Formula & Symmetry & Case & Functional & Remark & Volume [Å³/atom] & observed \\
\hline
Au₂Mn & I4/mmm & - & DFT (PBE) & - & 16.9 & - \\
Pd (palladium) & - & - & DFT (LDA) & - & 14.1 & volume 14.75 Å³/atom (diffraction) \\
SnCaO₂I₂ & P4mm & under an applied pressure of 2 GPa & PBE+D3(BJ) & - & 21.3 & - \\
FeSi-type OsSi & P213 & - & DFT (r2SCAN) & - & 13.5 & volume 13.22 Å³/atom (diffraction) \\
Rh₂LaGe₂ & I4/mmm & - & DFT (PBEsol) & - & 18.2 & - \\
Ge₃C₅ & P-43m & - & DFT (PBEsol) & - & 10.1 & - \\
MoNbCN & P3m1 & - & rSCAN & - & 10.8 & - \\
WFe & Cmmm & +2% uniaxial strain along [001] & EAM (force field) & - & 14.0 & - \\
FeTaGe & Pnma & - & DFT (PBE) & - & 14.2 & - \\
Mn2SSe & R-3m & +1.2% biaxial strain in the (11-20) plane & DFT (PBEsol) & not the ground state & 16.6 & - \\
Co₃Ir & Cmmm & +1.5% (001) biaxial strain & SevenNet-l3i5 (machine-learned potential) & - & 11.9 & - \\
GeSi₂ & C2/m & under uniaxial strain of +3.6% in the [100] direction & DFT (PBEsol) & - & 21.5 & - \\